O4 Si1 Sr2 (P21/m); r²SCAN+rVV10; mean electron effective mass: 0.46 electron masses
Hf1 O4 Sn1 (Pnc2); HSE06; computed band gap: 4.79 eV
Mg1 Sr1 Te2 (R-3m); TASK; computed band gap: 3.14 eV
Fe1 Pt4 (I4/m); r2SCAN; volume: 14.8 Å³ per atom
GaAl2P2As (P3m1); r2SCAN; volume: 21.2 Å³ per atom
MnFe2Rh (I4/mmm); r2SCAN (remark: doubtful: it relaxed to a cell whose proportions differ from the given one's by over 8%); volume: 13.2 Å³ per atom
Al4 As3 In2 N3 (P3m1); PBEsol; volume: 17.8 Å³ per atom
Se1 Te1 Zr1 (C2/m), uniaxial strain ε = -1.6% along [100]; r²SCAN+rVV10; density of states within about 0.2 eV of the Fermi level: 0.078 states/eV per atom; energy relative to the unstrained cell: 0.704 meV/atom; uniaxial stress, positive in tension: -0.516 GPa
Nb2 Pt1 (I4/mcm), +1.6% biaxial (001) strain at constant perpendicular cell length; r²SCAN+SOC; density of states within about 0.2 eV of the Fermi level: 0.838 states/eV per atom; energy relative to the unstrained cell: 14.19 meV/atom; mean in-plane stress, positive in tension: 7.788 GPa
MgRh2Ga (Fm-3m); WC; volume: 13.9 Å³ per atom
Ge1 S1 Se1 Sn1 (R3m), (0001)-plane biaxial strain: +3%; PBEsol; volume: 23.3 Å³ per atom
Si11 Sn1 (Pmm2); LDA; formation energy: 0.04 eV per atom
Br3 Cs1 Cu1 Fr3 (Amm2); PBEsol; hole mass (harmonic mean over directions): 1.560 m_e; shear modulus (Hill average): 4.96 GPa; Young's modulus (Hill average): 12.92 GPa; highest zone-centre vibration of the computed cell: 80.69 cm⁻¹; energy of mixing from Fr4CuBr3 and Cs4CuBr3 in the Cmmm structure: 1.050 meV/atom; Poisson's ratio (Hill average): 0.302
Mo2 S8 V1 W1 (P-6m2); rVV10; formation energy: -0.96 eV per atom
Si2GeSn (P3m1), at 1.5 GPa; OFR2; density of states within about 0.2 eV of the Fermi level: 0.105 states/eV per atom
Ba3 Nb2 O9 Sr1 (P-3m1); SG4; volume: 15.5 Å³ per atom [measured: Ba3 Nb2 O9 Sr1 (P63/mmc): volume 16.33 Å³/atom (diffraction)]
Ba2 O4 Sc1 (I4/mmm); HSE06; density of states within about 0.2 eV of the Fermi level: 0.697 states/eV per atom
Ag2GaBSSe3 (P1), +2% biaxial strain in the (001) plane; PBEsol; volume: 20.6 Å³ per atom
Sn1 Ti2 (Cmmm); AM05 (remark: doubtful: it includes the strain energy of another functional's geometry); formation energy: -0.37 eV per atom
hexagonal La2O3 (P-3m1), sheared by +1.8% between the [1-100] and [0001] axes; PET-MAD-S 1.6 (machine-learned potential); energy relative to the unstrained cell: 0.840 meV/atom; shear stress: 0.908 GPa
Sc2 Si1 Te1 (R-3m), (10-10)-plane biaxial strain: +2%; r2SCAN; lattice constant a: 3.969 Å; lattice constant c: 20.54 Å; density: 4.294 g/cm³; mean distance to the nearest neighbour: 2.792 Å; shortest distance from Te to its first shell of neighbours: 3.003 Å; longest distance from Te to its first shell of neighbours: 3.035 Å
Cu2ZnIn2Se2S3 (Cm); PBEsol; bulk modulus: 70 GPa
Ba2AlTaO6 (P4/mmm); PBEsol; bulk modulus: 173 GPa
SrCu2Sn2 (C2/m), +2% uniaxial strain along [001], other dimensions held; PBEsol; density of states within about 0.2 eV of the Fermi level: 0.385 states/eV per atom; energy relative to the unstrained cell: 3.186 meV/atom; uniaxial stress, positive in tension: 2.446 GPa